Computed values

1. InBN2 (space group Cm, monoclinic): PBEsol atomic volume 10.1 A^3/atom
2. PbSn2SSe2 (space group P-3m1), -1.2% biaxial strain in the (11-20) plane: PET-OMat-S (machine-learned potential) atomic volume 27.1 A^3/atom
3. low cristobalite (silica), ε_biax = +2.4% in the (001) plane: CHGNet 0.3.0 (machine-learned potential) atomic volume 16.4 A^3/atom; vs measured: unstrained SiO2 (P41212): volume 14.35 Å³/atom (diffraction)
4. PtAu7 (space group Fm-3m): EAM (force field) atomic volume 16.7 A^3/atom
5. AlGa2ScN4 (space group P-42m, tetragonal): PET-OMat-S (machine-learned potential) atomic volume 12.2 A^3/atom
6. ThGeSe (space group I4/mmm): PBEsol atomic volume 23.3 A^3/atom
7. cubic SrVO3 (space group Pm-3m): PBEsol atomic volume 11.1 A^3/atom; vs measured: volume 11.33 Å³/atom (diffraction)
8. Zr3HfO8 (space group Pmm2), +2% uniaxial strain along [001]: PET-MAD-S 1.6 (machine-learned potential) atomic volume 11.4 A^3/atom
9. CoAu2Cu (space group C2/m), +1% biaxial strain in the (100) plane: SevenNet-0 (machine-learned potential) atomic volume 15.3 A^3/atom
10. ordered Sn0.2Si0.8C (space group I-4, tetragonal): SevenNet-l3i5 (machine-learned potential) atomic volume 11.5 A^3/atom
11. GeZr3O8 (space group Amm2, orthorhombic): MACE-MPA-0 (machine-learned potential) atomic volume 11.5 A^3/atom; vs measured: GeZr3O8 (I-42m): volume 10.91 Å³/atom (diffraction)
12. K3Cl2Br (space group I4/mmm, tetragonal): PBE atomic volume 34.4 A^3/atom
13. Pd3Pt3GeSi2 (space group P-62m, hexagonal), ε_biax = +2.4% in the (0001) plane: PBE atomic volume 15.2 A^3/atom
14. WO3 (tungsten trioxide) (space group P4/nmm, tetragonal), ε_biax = +1.6% in the (001) plane: r²SCAN atomic volume 14.2 A^3/atom; vs measured: unstrained WO3 (P4/nmm): volume 13.83 Å³/atom (diffraction)
15. inverse spinel magnesium gallate (space group Imma, orthorhombic): GFN1-xTB (tight binding) atomic volume 10.6 A^3/atom
16. Ir4MnBa2Ge4 (space group Cmcm, orthorhombic): PBE atomic volume 21.0 A^3/atom
17. SnPbSbF (space group Amm2, orthorhombic): LDA atomic volume 25.1 A^3/atom
18. CuO (cupric oxide) (space group P4_2/mmc, tetragonal): PBE+D3(BJ) atomic volume 10.9 A^3/atom; vs measured: CuO (C2/c): volume 10.11 Å³/atom (diffraction)
19. Ca3AsSb (space group Pm-3m, cubic): PET-OMAD-S (machine-learned potential) atomic volume 31.9 A^3/atom
20. HgMgSeTe (space group P3m1, trigonal): PBEsol atomic volume 30.9 A^3/atom
21. Si2CGe (space group P3m1), +1.5% uniaxial strain along [1-100]: CHGNet 0.3.0 (machine-learned potential) atomic volume 14.6 A^3/atom
22. LuNi2B2C (lutetium nickel borocarbide) (space group I4/mmm, tetragonal), ε_biax = +2.4% in the (110) plane: PBEsol atomic volume 10.6 A^3/atom
23. Cd (space group Fm-3m), at 8 GPa: PBE atomic volume 20.1 A^3/atom; vs measured: Cd (P63/mmc) at ambient pressure: volume 21.59 Å³/atom (diffraction)
24. cubic magnesium germanide: PW91 atomic volume 22.3 A^3/atom